Simulation summary

Pb3ZnS2Se2 (space group R3m) was studied in SevenNet-0 (machine-learned potential) (remark: without LO-TO splitting), where its highest-frequency Γ mode without LO–TO splitting equals 224 cm-1.

Within SCAN, TiMoSSe₃ (space group P3m1, no. 156) (remark: doubtful: it includes the strain energy of another functional's geometry) is found to have a formation enthalpy of -0.97 eV atom⁻¹.

NbOIBr (space group P1, no. 1) was studied in vdW-DF3-opt2, where its mixing energy relative to NbOBr₂ and NbOI₂ in the C2 structure equals 5.274 meV atom⁻¹.

Within hybrid DFT (HSE06), HgZn₃S₃Te (space group R3m, no. 160) (under uniaxial strain of +1.6% in the [11̄00] direction, other dimensions fixed) is found to have a calculated band gap Eg of 0.00 eV.

Experiment gives unstrained SiC (3C, F-43m) an electronic permittivity of 6.52 (index squared extrapolated to zero photon energy, refractive index extrapolation). Experiment gives unstrained SiC (cubic, F-43m) a refractive index of 2.7104 (at 467 nm, 300 K, high purity, defect free). Within DFT (r2SCAN), zincblende SiC ([110], [001] shear strain component = +2.25%) is found to have a lowest ω_opt(Γ) (< 0 if imaginary) of 784.1 cm-1, an average high-frequency dielectric constant of 6.527 and a zero-frequency electronic refractive index (directional average) of 2.555.

Within DFT (PBEsol), Al₅P₂As₂Sb (space group Imm2, no. 44) is found to have a formation enthalpy of -0.39 eV atom⁻¹.

Within DFT (r2SCAN), La6TlIn3 (space group Pmm2) is found to have a mean bond length at the Tl site for 9-fold coordination of 3.379 angstrom.

Within SevenNet-l3i5 (machine-learned potential), LaFe₂SiP (space group I4mm, no. 107) is found to have a lowest ω_opt(Γ) (< 0 if imaginary) of 121.9 cm-1.

InWO4 (space group Cmmm) was studied in DFT (PBEsol) (remark: without LO-TO splitting), where its highest-frequency Γ mode without LO–TO splitting equals 787 cm-1.

Within DFT (PBEsol), CaRu2GeAs (space group I4mm) (+1% biaxial strain in the (100) plane) is found to have a volume of 17.9 Å³/atom.

InB4As5 (space group Imm2) was studied in DFT (LDA), where its DOS within ~0.4 eV of EF equals 0.054 states/eV per atom.

Mn₂CoZn (space group P4mm, no. 99) ((100)-plane biaxial strain: +1.5%) was studied in DFT (r2SCAN), where its net magnetization equals 2.22 μ_B/atom.

La₂PdCuGe₂ (space group P6̄m2, no. 187) was studied in DFT (r2SCAN), where its lattice parameter a equals 4.313 angstrom, its c-axis length equals 8.452 angstrom, its theoretical density equals 7.234 g/cm³, its average nearest-neighbor distance equals 2.747 angstrom, its minimum distance from La to its nearest neighbors equals 3.262 angstrom and its maximum distance from La to its first-shell neighbors equals 3.269 angstrom.

AlB₂N₃ (space group Cmc2₁, no. 36) ((001)-plane biaxial strain: +1%) was studied in B3LYP, where its calculated Eg (direct) equals 6.462 eV.

WNi₃MgZn (space group I4/mmm, no. 139) was studied in r²SCAN+rVV10, where its formation enthalpy equals -0.09 eV atom⁻¹.

Zn₃PI₃ (space group Pm, no. 6) (under uniaxial strain of -3.6% in the [100] direction) was studied in HSE03, where its calculated band gap Eg equals 2.79 eV.

Sc₂InYN₄ (space group Cmmm, no. 65) was studied in DFT (r2SCAN) (remark: doubtful: two programs disagree under PBEsol), where its hole effective mass (harmonic mean over directions) equals 0.473 m_e.

Within DFT (PBEsol), LaZnSi (space group I4̄m2, no. 119) is found to have a formation enthalpy of -0.65 eV atom⁻¹.

La₃GaC (space group Pm3̄m, no. 221) (with the lattice vectors of Gd₃GaC) was studied in hybrid DFT (HSE06), where its calculated band gap Eg equals 0.00 eV.

Ba₂STe (space group P4/mmm, no. 123) was studied in PET-OMAD-S+D3(BJ) (machine-learned potential) (remark: without LO-TO splitting), where its highest-frequency Γ mode without LO–TO splitting equals 145 cm-1.

CaVO₃ (space group R3c, no. 161) (with the lattice vectors of CaNbO₃) was studied in DFT (PBEsol), where its DOS within ~0.2 eV of EF equals 0.406 states/eV per atom, its spin polarisation in the vicinity of the Fermi level equals 98.79 % and its maximum local spin moment equals 0.815 μB.

Nb₄N₃ (space group Cmmm, no. 65) was studied in DFT (PBEsol), where its Debye temperature from elastic wave velocities equals 590.4 K.

Within DFT (r2SCAN), PtCu₃Ag₂ (space group P3̄m1, no. 164) is found to have a formation enthalpy of 0.03 eV atom⁻¹.

In3GaS4Te2 (space group Cm) was studied in DFT (LDA) (remark: doubtful: it includes the strain energy of another functional's geometry), where its mixing energy relative to Ga₂S₂Te and In₂S₂Te in the I41md structure equals -0.439 meV atom⁻¹.

Within DFT (PBEsol), HfZr₄Cu (space group P4/mmm, no. 123) (with the lattice vectors of HfZr₄Ag) (remark: without LO-TO splitting) is found to have a highest-frequency Γ mode without LO–TO splitting of 167 cm-1.

TaPt (space group Cmcm, no. 63) ((010)-plane biaxial strain: -1.5%) was studied in PET-OMAD-S (machine-learned potential) (remark: without LO-TO splitting), where its highest-frequency Γ mode without LO–TO splitting equals 205 cm-1.

Al5P3BiSb (space group R3m) was studied in DFT (r2SCAN), where its lowest ω_opt(Γ) (< 0 if imaginary) equals 36.04 cm-1.

Within DFT (r2SCAN), In₂Al₂SbAs₃ (space group P4̄m2, no. 115) is found to have a volume of 27.0 Å³/atom.

MgRu₂Ge₂ (space group I4/mmm, no. 139) was studied in N12, where its DOS within ~0.2 eV of EF equals 0.254 states/eV per atom, its Voigt–Reuss–Hill shear modulus equals 33.23 GPa, its VRH Young's modulus equals 92.56 GPa, its elastic stiffness constant C11 equals 181.7 GPa, its elastic stiffness constant C12 equals 134.9 GPa and its elastic stiffness constant C13 equals 112.9 GPa.

Within hybrid DFT (HSE06), ZrFe₄Au (space group F4̄3m, no. 216) ((001)-plane biaxial strain: -1.5%) is found to have a DOS within ~0.2 eV of EF of 0.514 states/eV per atom, a spin polarisation in the vicinity of the Fermi level of -8.46 %, a maximum local spin moment of 2.993 μB, an elastic strain energy of 4.950 meV atom⁻¹ and a direction-averaged in-plane stress σip (positive for tension) of -3.769 GPa.

As measured, unstrained CaIn2O4 (orthorhombic, Pnma) has a band gap of 3.88 eV (powder, diffuse reflectance). Within hybrid DFT (HSE06), CaIn₂O₄ (space group Cmcm, no. 63) (with the lattice vectors of CaSc₂O₄) is found to have a calculated Eg (direct) of 3.829 eV.

Within DFT (PBEsol), ScGaAl₃N₅ (space group Imm2, no. 44) (remark: doubtful) is found to have a hole effective mass (harmonic mean over directions) of 0.995 m_e.